Simulation summary

RuCoSi2 (P21) | PET-OMat-S (machine-learned potential) | shear modulus (Hill average) 94.41 GPa | Young's modulus (Hill average) 245.3 GPa | Poisson's ratio (Hill average) 0.299 | longitudinal speed of sound in a polycrystal 6.672 km/s | transverse speed of sound in a polycrystal 3.572 km/s | elastic Debye temperature 517.0 K
Ta3B4 (Immm), Zr at the Ta position (Zr_Ta) (12-fold site), 1/15 substitution | AM05 | density of states within about 0.4 eV of the Fermi level 0.252 states/eV per atom
R8 Si (R-3), substitutional Ge impurity (Ge_Si) (site 2 of 2), 1/32 substitution | MACE-MPA-0 (machine-learned potential) (remark: doubtful) | substitution energy 0.20 eV
CrCoCu(1 0 0) (Imm2), 3.7 Å thick layer | optB88-vdW (remark: doubtful) | work function 4.23 eV
Rh, film, in (311) orientation,, ca. 11 Å thick, outermost rhodium exchanged for cobalt | PBEsol | spin polarisation near the Fermi level -17.02 % | largest spin moment on one atom 1.912 μB
MoSi2-type FeAl2 (I4/mmm), Sn at the Al position (Sn_Al), 1/18 substitution | PBE (remark: doubtful: it includes the strain energy of another functional's geometry) | substitution energy 1.84 eV
Mg2CdZn3S6 (P3m1), neutral S vacancy (V_S) (site 2 of 6), relative to the pure elements, supercell of 36 atoms | PBE+D3 (remark: doubtful: it includes the strain energy of another functional's geometry) | formation energy 4.31 eV
Li2SeO4 (Cmcm) | PBEsol | lattice constant a 5.716 Å | lattice constant b 8.551 Å | lattice constant c 6.220 Å | density 3.427 g/cm³ | mean distance to the nearest neighbour 1.760 Å | mean distance from Se to its 4 nearest neighbours 1.667 Å
α-Al2O3 (R-3c), neutral Al vacancy, 40-atom cell | LAK | net spin moment of the cell 3 μB | largest spin moment on one atom 0.437 μB
wurtzite CdS (P63mc), Ga at the Cd position (Ga_Cd), 1/18 substitution | PBEsol+D3(BJ) (remark: doubtful: it includes the strain energy of another functional's geometry) | substitution energy 0.65 eV
Cs2PdHgICl5 (I4mm) | PBE | density 4.211 g/cm³ | mean distance to the nearest neighbour 2.697 Å | lattice constant a 7.827 Å | lattice constant c 11.29 Å | mean distance from Cl to its nearest neighbour 2.350 Å | mean distance from I to its nearest neighbour 2.647 Å
AuBeSb (Cmc21), Hg at the Au position (Hg_Au), 1/8 substitution | TPSS (remark: doubtful: it includes the strain energy of another functional's geometry) | substitution energy 1.01 eV
SnSi3O8 (Cmmm), neutral Si vacancy (site 2 of 2), 24-atom cell | rSCAN (remark: doubtful: the moment doesn't fit the electron count, so bands are partly filled on this k-mesh) | net spin moment of the cell 2.351 μB | largest spin moment on one atom 0.641 μB
TiNiGeV(1 0 0) (Pmn21), 8.4 Å thick layer | PET-OMat-S (machine-learned potential) | surface energy 1.69 J/m2
Si2GeO6 (C2) | LDA (remark: doubtful: it includes the strain energy of another functional's geometry) | energy of mixing from SiO2 and GeO2 in the P3221 structure 10.74 meV/atom
K2PtS2(0 1 0) (Immm), 10.3 Å thick layer | RPBE (remark: doubtful: it includes the strain energy of another functional's geometry) | surface energy 0.45 J/m2
AlInGa6Sb6As2 (Imm2) | PBE | formation energy -0.16 eV/atom
Cu, (111) film, about 10 Å thick | revPBE | calculated band gap 0.00 eV
MgZnS2 (R3m), (11-20) surface, 5.8 Å film | HSE06@PBE | ionization energy 6.86 eV
Al3InPAs3 (Amm2), neutral As vacancy (V_As) (next to 3 Al and 1 In), periodic cell with 32 atoms | HSEsol | calculated widest gap near the Fermi level 1.042 eV | calculated gap between filled and empty levels 0.000 eV
Ti2CN (Cmmm) | r²SCAN | volume 9.8 Å³/atom
ordered Mg0.5Zn0.5O (Cm), neutral Li interstitial (Li_i), periodic cell with 36 atoms | PBEsol | calculated widest gap near the Fermi level 1.806 eV | calculated gap between filled and empty levels 0.000 eV; vs observed: Mg0.5Zn0.5O (alloy, P63mc): band gap = 4.5 eV (film)
ordered Cs0.5Rb0.5O(1 0 0) (Imm2), 10.5 Å thick layer | PBEsol | electron affinity 1.07 eV
HfSSe (P3m1), 2D sheet, layer count 3 | LDA | hole mass (harmonic mean over directions) 0.190 m_e
TaMoS2Se2 (P-6m2), Nb substituting for Ta, 1 in 4 | PBEsol (remark: doubtful: the cells may differ in a second way, such as a distortion that only some of them made, so their differences needn't come from the stated change) | density of states within about 0.4 eV of the Fermi level 0.446 states/eV per atom
PdAu (R-3m), Ag at the Au position (Ag_Au), 6.25% silver-substituted, +0.8% equibiaxial strain in (0001) ∥ cubic {111} | vdW-DF-C09 (remark: doubtful) | density of states within about 0.4 eV of the Fermi level 0.615 states/eV per atom
Be2Br3Cl (Cm) | r²SCAN+rVV10 (remark: doubtful: it includes the strain energy of another functional's geometry) | formation energy -1.42 eV/atom
Hf8Al3Ge (P422), Ga at the Al position (Ga_Al) (site 2 of 3), 1/6 substitution | revPBE | density of states within about 0.4 eV of the Fermi level 0.808 states/eV per atom
ordered In0.25Al0.75P(11-20) (P3m1), 9.9 Å thick layer | PBE | ionization energy 5.54 eV
CuCoAl2 (P4/mmm) | LDA | formation energy -0.46 eV/atom
NbPbS2 (P63/mmc), Se at the S position (Se_S), dopant: Se, 6.25% | r²SCAN | lattice constant a 3.390 Å | lattice constant c 17.90 Å | mean distance from the doped site to its 3 nearest neighbours 2.594 Å | change in volume per atom 1.073 %
HfZr2CN2 (Immm) | PET-MAD-S 1.6 (machine-learned potential) | volume 12.3 Å³/atom